First-principles data

## Mg2Al2S3Te2 (P-3m1, #164)
vdW-DF-cx results
lowest zone-centre optic mode frequency (negative when imaginary): 32.10 1/cm

## L12 TaRh3, -3.6% uniaxial strain along [110], other dimensions held
r2SCAN meta-GGA results
lowest zone-centre optic mode frequency (negative when imaginary): 129.2 1/cm

## SrLaO4 (Cm, #8)
HSEsol results
lowest zone-centre optic mode frequency (negative when imaginary): -284.9 1/cm

## alpha-Ge3N4, +3.6% biaxial strain in the (11-20) plane
r2SCAN meta-GGA results
lowest zone-centre optic mode frequency (negative when imaginary): 121.8 1/cm
average electronic part of the relative permittivity: 5.036
long-wavelength refractive index n_∞ averaged over polarisation directions: 2.244
lab value: unstrained Ge3N4 (Fd-3m): refractive index 2.4 (Brillouin scattering combined with laser ultrasonics)

## Au4Zn2Al (I4/mmm)
DFT (PBEsol) results
lowest zone-centre optic mode frequency (negative when imaginary): -27.18 1/cm

## Ta4W (R-3m, #166)
DFT (PBEsol) results
lowest zone-centre optic mode frequency (negative when imaginary): 130.2 1/cm

## TiRuFeGe (F-43m, #216), -1.5% uniaxial strain along [001]
DFT (PBEsol) results
lowest zone-centre optic mode frequency (negative when imaginary): 226.3 1/cm

## CaMn2P2 (P-3m1, #164), -1.5% uniaxial strain along [0001]
SevenNet-l3i5 (machine-learned potential) results
lowest zone-centre optic mode frequency (negative when imaginary): 132.7 1/cm

## AgSb3O6 (P2/m, #10)
DFT (PBEsol) results
lowest zone-centre optic mode frequency (negative when imaginary): -215.1 1/cm

## GaVO4 (F-43m, #216)
DFT (PBEsol) results
lowest zone-centre optic mode frequency (negative when imaginary): -49.10 1/cm
average electronic part of the relative permittivity: 2.735
long-wavelength refractive index n_∞ averaged over polarisation directions: 1.654
optical birefringence (extraordinary minus ordinary): 0.000

## ordered Cd0.6Zn0.4Se0.8Te0.2 (Cm, #8), at 2 GPa
PET-MAD-S 1.6 (machine-learned potential) results
lowest zone-centre optic mode frequency (negative when imaginary): 35.56 1/cm

## AlB2-type ScB2 (P6/mmm), +1.6% biaxial strain in the (0001) plane, other dimensions held
DFT (PBEsol) results
lowest zone-centre optic mode frequency (negative when imaginary): 411.2 1/cm

## SrCaZrPbO6 (R3, #146), +1.6% uniaxial strain along [1-100], other dimensions held
DFT (PBEsol) results
lowest zone-centre optic mode frequency (negative when imaginary): 102.9 1/cm
average electronic part of the relative permittivity: 5.144
long-wavelength refractive index n_∞ averaged over polarisation directions: 2.268

## CuAuSn (I4mm, #107)
SevenNet-0 (machine-learned potential) results
lowest zone-centre optic mode frequency (negative when imaginary): 72.51 1/cm

## GaAl3N3As (P3m1, #156)
BEEF-vdW results
lowest zone-centre optic mode frequency (negative when imaginary): 68.93 1/cm

## ordered Ge0.125Si0.875 (Cm, #8), -2.4% biaxial strain in the (001) plane, other dimensions held
LC-ωPBE results
lowest zone-centre optic mode frequency (negative when imaginary): 99.91 1/cm

## hafnon (HfSiO4), -1% uniaxial strain along [110]
r2SCAN meta-GGA results
lowest zone-centre optic mode frequency (negative when imaginary): 141.4 1/cm
κ_l,avg (300 K): 20.38 W m-1 K-1
in-plane (⊥ c) lattice thermal conductivity at 300 K: 19.79 W m-1 K-1
lattice contribution to the c-axis thermal conductivity at 300 K: 21.54 W m-1 K-1
mean phonon thermal conductivity κ_ph at 300 K, excluding phonon-isotope scattering: 20.52 W m-1 K-1
lab value: unstrained HfSiO4 (I41/amd): thermal conductivity 13.3 W/(m K) (polycrystal, 97.6% dense, 303 K, laser flash and hot disk), thermal conductivity 11 W/(m K) (polycrystal, 295 K)

## Pd3Au (I4/mmm, #139)
HSE12 results
lowest zone-centre optic mode frequency (negative when imaginary): 117.3 1/cm

## HfTiMoCo (P4mm)
DFT (PBEsol) results
lowest zone-centre optic mode frequency (negative when imaginary): 106.6 1/cm

## NOClF4 (I4cm, #108), at 4.5 GPa
rVV10 results
lowest zone-centre optic mode frequency (negative when imaginary): 66.84 1/cm

## Ca2ZnO3 (Pnma, #62)
rigid-ion Morse (force field) results
lowest zone-centre optic mode frequency (negative when imaginary): 71.06 1/cm

## hexagonal diamond Si (P63/mmc, #194), +1.5% shear strain between [1-100] and [0001]
modified Tersoff (force field) results
lowest zone-centre optic mode frequency (negative when imaginary): 182.4 1/cm

## hexagonal VB2, -1.5% uniaxial strain along [0001]
MACE-MPA-0 (machine-learned potential) results
lowest zone-centre optic mode frequency (negative when imaginary): 457.0 1/cm

## FeIr2Mg3 (P4/mmm, #123)
BEEF-vdW results
remark: not the ground state
lowest zone-centre optic mode frequency (negative when imaginary): 78.00 1/cm

## V3GaO8 (Cm, #8), -3.6% uniaxial strain along [010]
SevenNet-l3i5 (machine-learned potential) results
lowest zone-centre optic mode frequency (negative when imaginary): 100.5 1/cm

## Al3PBi2 (P3m1, #156)
DFT-LDA results
lowest zone-centre optic mode frequency (negative when imaginary): 25.38 1/cm

## Zr6Al2GaC3 (C2/m, #12)
DFT (PBEsol) results
lowest zone-centre optic mode frequency (negative when imaginary): 90.07 1/cm

## Cs3At2IBr3Cl3 (Cm, #8)
DFT (PBEsol) results
lowest zone-centre optic mode frequency (negative when imaginary): 28.28 1/cm
average electronic part of the relative permittivity: 3.778
long-wavelength refractive index n_∞ averaged over polarisation directions: 1.944

## CdBeSSe (Pmn21), +1.6% biaxial strain in the (001) plane
r2SCAN meta-GGA results
lowest zone-centre optic mode frequency (negative when imaginary): 48.62 1/cm
average electronic part of the relative permittivity: 5.622
long-wavelength refractive index n_∞ averaged over polarisation directions: 2.371

## Ta6PtSn (Pm-3)
SevenNet-0 (machine-learned potential) results
lowest zone-centre optic mode frequency (negative when imaginary): 79.40 1/cm

## NbB2 (P63/mmc, #194)
r2SCAN meta-GGA results
lowest zone-centre optic mode frequency (negative when imaginary): 119.0 1/cm

## PbSnSeS (Pmm2, #25)
DFT (PBEsol) results
lowest zone-centre optic mode frequency (negative when imaginary): -90.65 1/cm